Calculated properties

tetragonal Al6TaV (P4/mmm, no. 123) was studied in PET-OMAD-S (machine-learned potential), where its volume per atom equals 15.0 A^3/atom.

Within DFT-PBEsol, IrGa4Al (I4/mcm) (-1.2% biaxial strain in the (001) plane) is found to have a volume per atom of 16.2 A^3/atom.

Within PET-OMat-S (machine-learned potential), monoclinic Al5MoNiTi (P2, no. 3) is found to have a volume per atom of 14.8 A^3/atom.

As measured, unstrained C16H11ClO (P1) has a volume of 10.22 Å³/atom (100 K, diffraction). Within PET-MAD-S 1.6+D3(BJ) (machine-learned potential), triclinic C16H11ClO (P1, no. 1) (+0.5% biaxial strain in the (001) plane) is found to have a volume per atom of 10.2 A^3/atom.

Within DFT-r2SCAN, tetragonal AsCsO4Rb2 (I-42m, no. 121) is found to have a volume per atom of 22.1 A^3/atom.

Co3IrNi4 (P4/mmm) was studied in MACE-MPA-0 (machine-learned potential), where its volume per atom equals 11.6 A^3/atom.

rhombohedral As7B3Ga4 (R3, no. 146) was studied in DFT-r2SCAN, where its volume per atom equals 18.5 A^3/atom.

tetragonal CoFe3Ni4 (I4/mmm, no. 139) was studied in EAM (force field), where its volume per atom equals 11.2 A^3/atom.

orthorhombic HfNiSi3 (Cmmm, no. 65) was studied in DFT-HSE06, where its volume per atom equals 14.6 A^3/atom.

In the lab, unstrained NiTiO3 (R-3) shows a volume of 10.11 Å³/atom (diffraction). Within DFT-PBEsol, rhombohedral nickel titanate (NiTiO3) (R32, no. 155) (-4.5% biaxial strain in the (0001) plane) (remark: not the ground state) is found to have a volume per atom of 9.3 A^3/atom.

orthorhombic Cr5Ta3 (Cmmm, no. 65) (+3% uniaxial strain along [010]) was studied in DFT-r2SCAN, where its volume per atom equals 13.9 A^3/atom.

Within DFT-PBEsol, tetragonal Au3CuLa2Sn4 (P-4m2, no. 115) (-1.6% biaxial strain in the (110) plane) is found to have a volume per atom of 22.9 A^3/atom.

Within MACE-MPA-0 (machine-learned potential), rhombohedral CuMg7O8 (R-3m, no. 166) is found to have a volume per atom of 9.7 A^3/atom.

Within DFT-PBEsol, La2Pt2CuAuZn4 (P-4m2) (+0.75% uniaxial strain along [110]) is found to have a volume per atom of 18.9 A^3/atom.

Within DFT-HSE06, PbCdSTe (R3m) is found to have a volume per atom of 27.1 A^3/atom.

Within N12, trigonal Al2AsGaN2 (P3m1, no. 156) (+0.75% biaxial strain in the (10-10) plane) is found to have a volume per atom of 13.6 A^3/atom.

Ta6MoW4Ir (Imm2) was studied in DFT-HSE06, where its volume per atom equals 16.6 A^3/atom.

Within DFT-HSE06, cubic ordered CsCd0.5Zn0.5F3 (Fm-3m, no. 225) is found to have a volume per atom of 16.7 A^3/atom.

rhombohedral ordered Hg0.2Cd0.8S0.4Te0.6 (R3m, no. 160) was studied in PET-OMAD-S (machine-learned potential), where its volume per atom equals 30.3 A^3/atom.

Within PET-OMat-S (machine-learned potential), monoclinic HgPbSn2Te4 (P2/m, no. 10) is found to have a volume per atom of 32.6 A^3/atom.

monoclinic SSe7W3Zr (Cm, no. 8) was studied in r²SCAN+rVV10, where its volume per atom equals 21.8 A^3/atom.

monoclinic C2TaV2 (C2/c, no. 15) was studied in BEEF-vdW, where its volume per atom equals 11.3 A^3/atom.

Within HSEsol, tetragonal InRu2Y3 (P4/mmm, no. 123) (+2% uniaxial strain along [100]) is found to have a volume per atom of 21.3 A^3/atom.

In experiments on MgTe (P63mc), the volume is 32.42 Å³/atom (diffraction). Within WC, NiAs-type magnesium telluride (P6_3/mmc, no. 194) is found to have a volume per atom of 26.5 A^3/atom.